* Ru2Ge3 (Pbcn): DFT (r2SCAN) lattice thermal conductivity along a at 300 K by the Boltzmann equation in r2SCAN 2.33 W/(m K), lattice thermal conductivity along b at 300 K by the Boltzmann equation in r2SCAN 2.54 W/(m K), lattice thermal conductivity along c at 300 K by the Boltzmann equation in r2SCAN 3.19 W/(m K), free path beyond which half of the heat is carried at 300 K by the Boltzmann equation in r2SCAN 28.7 nm, mean lattice thermal conductivity with one isotope of each element at 300 K by the Boltzmann equation in r2SCAN 2.77 W/(m K), share of the heat-carrying phonons' scattering that is by four-phonon collisions at 300 K by the Boltzmann equation in r2SCAN 7.7 %
* GeTe (Pnma, no. 62): r²SCAN+D4 lattice thermal conductivity along a at 300 K by the Boltzmann equation in r2SCAN 0.87 W/(m K), lattice thermal conductivity along b at 300 K by the Boltzmann equation in r2SCAN 5.97 W/(m K), lattice thermal conductivity along c at 300 K by the Boltzmann equation in r2SCAN 2.20 W/(m K), share of the heat-carrying phonons' scattering that is by four-phonon collisions at 300 K by the Boltzmann equation in r2SCAN 20.0 %, free path beyond which half of the heat is carried at 300 K by the Boltzmann equation in r2SCAN 20.4 nm, mean lattice thermal conductivity with one isotope of each element at 300 K by the Boltzmann equation in r2SCAN 3.14 W/(m K); vs experimental value: GeTe (R3m): thermal conductivity 2.04 W/(m K) (lattice part); GeTe (rhombohedral, R3m): thermal conductivity 3.37 W/(m K) (polycrystal, 7.8e+20 carriers per cm³, 298 K, lattice part)
* stannite-type CuZn₂InSe₄: DFT (r2SCAN) lattice thermal conductivity along a at 300 K by the Boltzmann equation in r2SCAN 8.27 W/(m K), lattice thermal conductivity along b at 300 K by the Boltzmann equation in r2SCAN 8.27 W/(m K), lattice thermal conductivity along c at 300 K by the Boltzmann equation in r2SCAN 8.28 W/(m K), free path beyond which half of the heat is carried at 300 K by the Boltzmann equation in r2SCAN 122.4 nm, mean lattice thermal conductivity with one isotope of each element at 300 K by the Boltzmann equation in r2SCAN 8.39 W/(m K), share of the heat-carrying phonons' scattering that is by four-phonon collisions at 300 K by the Boltzmann equation in r2SCAN 14.0 %
* PbAl₂O₄ (Ama2, no. 40): DFT (r2SCAN) lattice thermal conductivity along a at 300 K by the Boltzmann equation in r2SCAN 2.03 W/(m K), lattice thermal conductivity along b at 300 K by the Boltzmann equation in r2SCAN 2.92 W/(m K), lattice thermal conductivity along c at 300 K by the Boltzmann equation in r2SCAN 1.85 W/(m K), free path beyond which half of the heat is carried at 300 K by the Boltzmann equation in r2SCAN 2.5 nm, mean lattice thermal conductivity with one isotope of each element at 300 K by the Boltzmann equation in r2SCAN 2.27 W/(m K), share of the heat-carrying phonons' scattering that is by four-phonon collisions at 300 K by the Boltzmann equation in r2SCAN 20.8 %
* delafossite NdCuO₂: DFT (r2SCAN) lattice thermal conductivity along a at 300 K by the Boltzmann equation in r2SCAN 7.16 W/(m K), lattice thermal conductivity along b at 300 K by the Boltzmann equation in r2SCAN 7.16 W/(m K), lattice thermal conductivity along c at 300 K by the Boltzmann equation in r2SCAN 6.21 W/(m K), free path beyond which half of the heat is carried at 300 K by the Boltzmann equation in r2SCAN 36.5 nm, mean lattice thermal conductivity with one isotope of each element at 300 K by the Boltzmann equation in r2SCAN 6.94 W/(m K), share of the heat-carrying phonons' scattering that is by four-phonon collisions at 300 K by the Boltzmann equation in r2SCAN 24.5 %
* NbSe₂Br₂ (P-1, no. 2): r²SCAN+rVV10 lattice thermal conductivity along a at 300 K by the Boltzmann equation in r2SCAN 3.86 W/(m K), lattice thermal conductivity along b at 300 K by the Boltzmann equation in r2SCAN 5.72 W/(m K), lattice thermal conductivity along c at 300 K by the Boltzmann equation in r2SCAN 1.58 W/(m K), free path beyond which half of the heat is carried at 300 K by the Boltzmann equation in r2SCAN 49.8 nm, mean lattice thermal conductivity with one isotope of each element at 300 K by the Boltzmann equation in r2SCAN 3.65 W/(m K), share of the heat-carrying phonons' scattering that is by four-phonon collisions at 300 K by the Boltzmann equation in r2SCAN 5.1 %
* MgCd₂S₃ (Imm2, no. 44): r²SCAN+rVV10 lattice thermal conductivity along a at 300 K by the Boltzmann equation in r2SCAN 10.41 W/(m K), lattice thermal conductivity along b at 300 K by the Boltzmann equation in r2SCAN 6.56 W/(m K), lattice thermal conductivity along c at 300 K by the Boltzmann equation in r2SCAN 7.40 W/(m K), free path beyond which half of the heat is carried at 300 K by the Boltzmann equation in r2SCAN 125.2 nm, mean lattice thermal conductivity with one isotope of each element at 300 K by the Boltzmann equation in r2SCAN 8.34 W/(m K), share of the heat-carrying phonons' scattering that is by four-phonon collisions at 300 K by the Boltzmann equation in r2SCAN 21.1 %
* K₂PtO₂ (Immm, no. 71): r²SCAN+rVV10 lattice thermal conductivity along a at 300 K by the Boltzmann equation in r2SCAN 34.38 W/(m K), lattice thermal conductivity along b at 300 K by the Boltzmann equation in r2SCAN 5.24 W/(m K), lattice thermal conductivity along c at 300 K by the Boltzmann equation in r2SCAN 4.18 W/(m K), free path beyond which half of the heat is carried at 300 K by the Boltzmann equation in r2SCAN 39.1 nm, mean lattice thermal conductivity with one isotope of each element at 300 K by the Boltzmann equation in r2SCAN 14.74 W/(m K), share of the heat-carrying phonons' scattering that is by four-phonon collisions at 300 K by the Boltzmann equation in r2SCAN 12.0 %
* TmCrB₄ (Pbam, no. 55): DFT (r2SCAN) (remark: without scattering by electrons or spins; metallic, and in good metals electrons carry most of the heat; the lattice part leaves out scattering by electrons, so may be too high) lattice thermal conductivity along a at 300 K by the Boltzmann equation in r2SCAN 45.30 W/(m K), lattice thermal conductivity along b at 300 K by the Boltzmann equation in r2SCAN 42.40 W/(m K), lattice thermal conductivity along c at 300 K by the Boltzmann equation in r2SCAN 54.86 W/(m K), mean lattice thermal conductivity with one isotope of each element at 300 K by the Boltzmann equation in r2SCAN 49.21 W/(m K), lattice thermal conductivity in its best direction at 300 K by the Boltzmann equation in r2SCAN 54.86 W/(m K)
* monoclinic double perovskite Sr₂ScNbO₆: DFT (r2SCAN) lattice thermal conductivity along a at 300 K by the Boltzmann equation in r2SCAN 3.09 W/(m K), lattice thermal conductivity along b at 300 K by the Boltzmann equation in r2SCAN 3.31 W/(m K), lattice thermal conductivity along c at 300 K by the Boltzmann equation in r2SCAN 3.19 W/(m K), free path beyond which half of the heat is carried at 300 K by the Boltzmann equation in r2SCAN 13.9 nm, mean lattice thermal conductivity with one isotope of each element at 300 K by the Boltzmann equation in r2SCAN 3.21 W/(m K), share of the heat-carrying phonons' scattering that is by four-phonon collisions at 300 K by the Boltzmann equation in r2SCAN 11.9 %
* RhTe6I3 (R-3c): r²SCAN+rVV10 lattice thermal conductivity along a at 300 K by the Boltzmann equation in r2SCAN 0.46 W/(m K), lattice thermal conductivity along b at 300 K by the Boltzmann equation in r2SCAN 0.46 W/(m K), lattice thermal conductivity along c at 300 K by the Boltzmann equation in r2SCAN 1.79 W/(m K), free path beyond which half of the heat is carried at 300 K by the Boltzmann equation in r2SCAN 12.0 nm, mean lattice thermal conductivity with one isotope of each element at 300 K by the Boltzmann equation in r2SCAN 0.91 W/(m K), share of the heat-carrying phonons' scattering that is by four-phonon collisions at 300 K by the Boltzmann equation in r2SCAN 17.0 %
* BaGe2O5 (Cmce): DFT (r2SCAN) lattice thermal conductivity along a at 300 K by the Boltzmann equation in r2SCAN 6.71 W/(m K), lattice thermal conductivity along b at 300 K by the Boltzmann equation in r2SCAN 5.24 W/(m K), lattice thermal conductivity along c at 300 K by the Boltzmann equation in r2SCAN 2.49 W/(m K), free path beyond which half of the heat is carried at 300 K by the Boltzmann equation in r2SCAN 39.3 nm, mean lattice thermal conductivity with one isotope of each element at 300 K by the Boltzmann equation in r2SCAN 4.85 W/(m K), share of the heat-carrying phonons' scattering that is by four-phonon collisions at 300 K by the Boltzmann equation in r2SCAN 4.7 %
* KAlTe₂ (I4/mcm, no. 140): DFT (r2SCAN) lattice thermal conductivity along a at 300 K by the Boltzmann equation in r2SCAN 0.84 W/(m K), lattice thermal conductivity along b at 300 K by the Boltzmann equation in r2SCAN 0.84 W/(m K), lattice thermal conductivity along c at 300 K by the Boltzmann equation in r2SCAN 3.90 W/(m K), free path beyond which half of the heat is carried at 300 K by the Boltzmann equation in r2SCAN 10.6 nm, mean lattice thermal conductivity with one isotope of each element at 300 K by the Boltzmann equation in r2SCAN 1.88 W/(m K), share of the heat-carrying phonons' scattering that is by four-phonon collisions at 300 K by the Boltzmann equation in r2SCAN 22.2 %
* CdSnP₂ chalcopyrite: r²SCAN+rVV10 lattice thermal conductivity along a at 300 K by the Boltzmann equation in r2SCAN 16.73 W/(m K), lattice thermal conductivity along b at 300 K by the Boltzmann equation in r2SCAN 16.73 W/(m K), lattice thermal conductivity along c at 300 K by the Boltzmann equation in r2SCAN 17.03 W/(m K), free path beyond which half of the heat is carried at 300 K by the Boltzmann equation in r2SCAN 327.5 nm, mean lattice thermal conductivity with one isotope of each element at 300 K by the Boltzmann equation in r2SCAN 17.60 W/(m K), share of the heat-carrying phonons' scattering that is by four-phonon collisions at 300 K by the Boltzmann equation in r2SCAN 18.0 %; vs experimental value: thermal conductivity 14 W/(m K) (chalcopyrite, 300 K)
* CuBS₂ (I-42d, no. 122): DFT (r2SCAN) lattice thermal conductivity along a at 300 K by the Boltzmann equation in r2SCAN 10.98 W/(m K), lattice thermal conductivity along b at 300 K by the Boltzmann equation in r2SCAN 10.98 W/(m K), lattice thermal conductivity along c at 300 K by the Boltzmann equation in r2SCAN 12.83 W/(m K), free path beyond which half of the heat is carried at 300 K by the Boltzmann equation in r2SCAN 221.4 nm, mean lattice thermal conductivity with one isotope of each element at 300 K by the Boltzmann equation in r2SCAN 11.76 W/(m K), share of the heat-carrying phonons' scattering that is by four-phonon collisions at 300 K by the Boltzmann equation in r2SCAN 8.0 %
* chalcopyrite AgGaS₂: r²SCAN+rVV10 lattice thermal conductivity along a at 300 K by the Boltzmann equation in r2SCAN 0.97 W/(m K), lattice thermal conductivity along b at 300 K by the Boltzmann equation in r2SCAN 0.97 W/(m K), lattice thermal conductivity along c at 300 K by the Boltzmann equation in r2SCAN 0.85 W/(m K), free path beyond which half of the heat is carried at 300 K by the Boltzmann equation in r2SCAN 5.9 nm, mean lattice thermal conductivity with one isotope of each element at 300 K by the Boltzmann equation in r2SCAN 0.93 W/(m K), share of the heat-carrying phonons' scattering that is by four-phonon collisions at 300 K by the Boltzmann equation in r2SCAN 34.0 %; vs experimental value: thermal conductivity 1.5 W/(m K) (in the basal plane, 300 K), thermal conductivity 1.4 W/(m K) (along c, 300 K)